First-principles data

PBEsol run on CaMg6In4 (space group P-6m2), Cd substituting for In (6-fold site), 1 in 12 finished: length of lattice vector a = 8.271 Å, cell parameter along the c axis = 4.557 Å, average of the 6 shortest interatomic distances from the doping site = 2.920 Å, atomic volume change ΔΩ/Ω_0 = -0.437 %
N12 run on Y4AsTe3 (space group I4/mmm), (100) surface, 12.0 Å film (remark: doubtful: it includes the strain energy of another functional's geometry) finished: E_surf = 0.36 J m-2
HSE06 run on O8 Sc1 Si2 Ta1 (space group I-4) finished: calculated maximum gap around the Fermi energy = 5.269 eV, calculated ε(lowest unoccupied) − ε(highest occupied) = 5.269 eV
MS1 run on Ge1 La5 Rh2 (space group Fmmm), substitutional Sn on the Ge site (Sn_{Ge}), 1 out of 4 finished: mean density of states in a window of roughly ±0.4 eV centred on E_F = 0.872 states/eV per atom
PBEsol run on N2 Na1 Ta1 (space group R-3m) finished: cell volume per atom = 11.8 A^3/atom
HISS run on Ga1 Sn1 Ti4 (space group P-6m2) finished: mean density of states in a window of roughly ±0.4 eV centred on E_F = 0.449 states/eV per atom
r2SCAN run on Cd3 Te7 Zn4 (space group R3m) finished: length of lattice vector a = 4.448 Å, cell parameter along the c axis = 76.88 Å
HSE03 run on Ca2 Mg1 O3 (space group Immm), (001) face, 9.8 Å thick film (remark: doubtful: it includes the strain energy of another functional's geometry) finished: E_surf = 1.49 J m-2
HSE06 run on ordered Hg0.5Zn0.5Te (space group Pmn2_1), (100) face, 6.6 Å thick film finished: ionisation energy = 5.55 eV
PBEsol run on CoHfF6 (space group R-3), neutral O interstitial, 32-atom cell finished: maximum atomic displacement in the host lattice = 2.168 Å
MACE-MPA-0 (machine-learned potential) run on O8 Se1 Te3 (space group C2) finished: cell volume per atom = 16.1 A^3/atom [expt.: O8 Se1 Te3 (P-1): volume = 14.64 Å³/atom (diffraction)]
r²SCAN+SOC run on γ-MoC (space group P-6m2), Pd substituting for Mo, 1 in 18 finished: energy of substitution = 3.46 eV
PBEsol run on Co3 Sc1 Ti2 (space group P4/mmm), (110) face, 8.4 Å thick film finished: WF = 4.05 eV
HISS run on Al1 B1 P2 (space group Pmn2_1), (100) face, 8.6 Å thick film finished: calculated energy band gap = 2.48 eV
BEEF-vdW run on Au3 Ba1 Si1 (space group C2/m), neutral Ba-on-Au antisite defect (Ba_{Au}) (8-fold site), supercell size: 30 atoms, reference: pure elements (remark: doubtful: it includes the strain energy of another functional's geometry) finished: ΔE_f = 1.54 eV
PBEsol run on ordered Mg0.25Zn0.75Se0.25Te0.75 (space group Pmm2) finished: E_form = -0.57 eV per atom
HSE06 run on Ba1 Cd1, thin (110)-oriented layer, around 9 angstroms thick, outermost barium swapped out for strontium finished: WF = 2.83 eV
PBEsol run on Ru2 Sn3 Ti3 (space group P-62m) finished: mean density of states in a window of roughly ±0.2 eV centred on E_F = 0.467 states/eV per atom, G_VRH = 66.54 GPa, Young's modulus E in the Hill approximation = 173.0 GPa, elastic stiffness c11 = 238.5 GPa, elastic stiffness c12 = 119.6 GPa, elastic stiffness c13 = 82.50 GPa
HSE06 run on Pb1 S1 (space group P2_1/m) finished: calculated maximum gap around the Fermi energy = 1.399 eV, calculated ε(lowest unoccupied) − ε(highest occupied) = 1.399 eV [expt.: Pb1 S1 (NaCl type, Fm-3m): band gap = 0.42 eV (300 K, direct)]
PET-OMAD-S (machine-learned potential) run on CaSn2S3 (space group I4/mmm), (110) surface, 5.7 Å film finished: E_surf = 0.21 J m-2
MS-B86bl run on MAX-phase Ta2GaC, substitutional Cl on the C site (Cl_{C}), 1 out of 8 (remark: doubtful: it includes the strain energy of another functional's geometry) finished: energy of substitution = 5.59 eV
LDA run on Co1 O2 Rb5 Te1 (space group P4/mmm), neutral vacancy on the Rb sublattice (V_{Rb}) (10-fold site), simulation box of 36 atoms finished: net spin magnetisation per cell = 8.999 Bohr magnetons, maximum spin magnetic moment on a single atom = 1.844 Bohr magnetons
r²SCANh run on scheelite-type LiScF4, substitutional O on the F site (O_{F}), 1 out of 16 finished: calculated ε(lowest unoccupied) − ε(highest occupied) = 3.747 eV, net spin magnetisation per cell = 1 Bohr magnetons, maximum spin magnetic moment on a single atom = 0.836 Bohr magnetons
PET-OMat-S (machine-learned potential) run on Ga2 La1 Pd1 Rh1 (space group P4/nmm) finished: E_form = -0.83 eV per atom